DFT results

Crystal & Space group & System & Functional & Remark & Result & lab value \\
\hline
rhombohedral AuO$_2$Rh & R-3m, no. 166 & +5.4% shear strain between [1-100] and [0001] & mBJ & - & median energy of the optical transitions 4.347 eV & - \\
trigonal As$_2$Te & P-3m1, no. 164 & +0.75% uniaxial strain along [1-100] & r2SCAN+D3(BJ) & - & volume 25 Å³ per atom & - \\
triclinic Cl$_6$PtS$_2$ & P-1, no. 2 & at 4 GPa & r2SCAN+rVV10 & - & mean electron mass 0.65 electron masses & - \\
rhombohedral Co$_2$PdSc$_4$Zn & R-3m, no. 166 & spins alternating (0001) planes & PBEsol & - & volume 16 Å³ per atom & - \\
tetragonal Hf$_2$Ir$_3$MoTi$_2$ & I-4m2, no. 119 & +0.5% biaxial strain in the (001) plane & PET-MAD-S 1.6 (machine-learned potential) & - & energy relative to the unstrained cell 0.746 meV/atom; mean in-plane stress, positive in tension 1.480 GPa & - \\
rhombohedral CdO$_3$Sn & R-3, no. 148 & at 10 GPa & SCAN0 & - & computed smallest direct gap 4.248 eV & CdO3Sn (ilmenite, R-3) at ambient pressure: band gap = 3.07 eV \\
monoclinic PdSe$_3$Si & C2/m, no. 12 & - & r2SCAN+rVV10 & - & volume 24 Å³ per atom & - \\
rhombohedral As$_3$H$_4$MnNS$_6$ & R3, no. 146 & +2.25% biaxial strain in the (0001) plane & HSE06 & - & volume 19 Å³ per atom & unstrained As3H4MnNS6 (R3): volume = 17.63 Å³/atom (93 K, diffraction) \\
cubic Ca$_3$CoO & Pm-3m, no. 221 & - & r2SCAN & - & bulk modulus 51 GPa & - \\
rhombohedral Se$_5$SrY$_4$ & R-3m, no. 166 & - & LDA & - & density of states within about 0.2 eV of the Fermi level 0.387 states/eV per atom & - \\
triclinic C$_{22}$H$_8$S$_6$ & P-1, no. 2 & at 0.5 GPa & rVV10 & doubtful: the cell isn't fully relaxed; without LO-TO splitting & top optical phonon 3137 cm⁻¹ & - \\
rhombohedral Ag$_2$InLa$_4$Rh & R-3m, no. 166 & +3% biaxial strain in the (0001) plane & PBEsol & - & computed band gap 0.0 eV & - \\
hexagonal BaSe$_3$Ti & - & +1% uniaxial strain along [0001] & PET-OMAD-S (machine-learned potential) & - & energy relative to the unstrained cell 0.658 meV/atom; uniaxial stress, positive in tension 0.847 GPa & - \\
HgB2GeO6 & #148 & -2.25% equibiaxial strain in (11-20), other strain components zero & MS-PBEl & - & computed band gap 2.7 eV & - \\
orthorhombic CrIrLu$_2$O$_8$ & Cmmm, no. 65 & - & MS-B86bl & - & density of states within about 0.4 eV of the Fermi level 0.379 states/eV per atom; spin polarisation near the Fermi level 47.51 %; largest spin moment on one atom 1.666 μB & - \\
monoclinic Mo$_3$Ti$_4$ & Cm, no. 8 & -2% biaxial strain in the (010) plane & HSE06 & - & computed band gap 0.0 eV & - \\